Computed values

| Crystal | Space group | System | expt. | Functional | Total magnetic moment per atom [μ_B/atom] |
|---|---|---|---|---|---|
| FeKO$_{3}$ | #148 | - | - | TASK | 0.00 |
| Li2ScMnSe4 | P2/m | - | - | AM05 | 0.50 |
| CoCr$_{3}$ | #223 | - | - | DFT-LDA | 0.00 |
| Cd$_{3}$Ir$_{4}$Fe | #123 | - | - | DFT (PBEsol) | 0.49 |
| MnNiSi | P63/mmc | at 3 GPa | MnNiSi (phase not stated) at ambient pressure: saturation moment per atom = 0.837 μB (4.2 K, at 21.6 kOe) | DFT-LDA | 0.59 |
| alpha-O | C2/m | started as C2/c | - | HSE06+D3(BJ) | 1.00 |
| Rh$_{3}$Pt$_{12}$Co | #123 | - | - | r2SCAN meta-GGA | 0.21 |
| L10 PtCo | #123 | - | net moment = 1.2 μB/atom | SOGGA | 1.08 |